crystal, space group, case, measured, method, result
Pd2Se3, P6_3/mmc, NSP calculation, -, r2SCAN+rVV10, formation energy -0.29 eV per atom
AgNiO5Y2, P2_1/c, -, -, r2SCAN+U, volume 14.1 Å³ per atom
Co19IrY4, Cmmm, -, -, r2SCAN, volume 14.0 Å³ per atom
Ge2P2Zn, P-3m1, -, -, r2SCAN+rVV10, volume 18.0 Å³ per atom
CrSn8Ti3, C2, "double counting: fixed, bands: r2scan, kelvin: 600", -, r2SCAN+DMFT at 600 K with a fixed double counting, "magnetic ions' share of the states at the poorer edge of the gap by DMFT, taken as 0 if there is no gap or a wide band sets it 0.00 %"
LaNbO4, P2_1/c, -, -, r2SCANh, magnetic moment 0.00 μB per atom
Li13Mn17O40, P-1, -, -, r2SCAN+U, bulk modulus 125 GPa
BaRh2S6Si, C2/m, -, -, r2SCAN, magnetic moment 0.00 μB per atom
O18S6, R-3, -, O18S6 (Pna21): volume = 14.49 Å³/atom (diffraction), r2SCAN+D4, volume 14.1 Å³ per atom
Ag4Se, P-1, -, -, r2SCAN+rVV10, volume 20.0 Å³ per atom
O6SeSr2Zn, P2_12_12_1, -, -, r2SCAN, volume 16.0 Å³ per atom
HfNbSi2, P2_1/c, NSP calculation, -, r2SCAN, formation energy -0.62 eV per atom
BaIrO6Ra2, P-1, -, -, r2SCAN, volume 17.0 Å³ per atom
LuN5WZn3, Ima2, -, -, r2SCAN, theoretical least direct gap 2.87 eV
FePd2, I4/mmm, -, -, r2SCAN, formation energy -0.16 eV per atom
Cu2Pd3Te4, R-3m, -, -, r2SCAN+rVV10, theoretical band gap 0.00 eV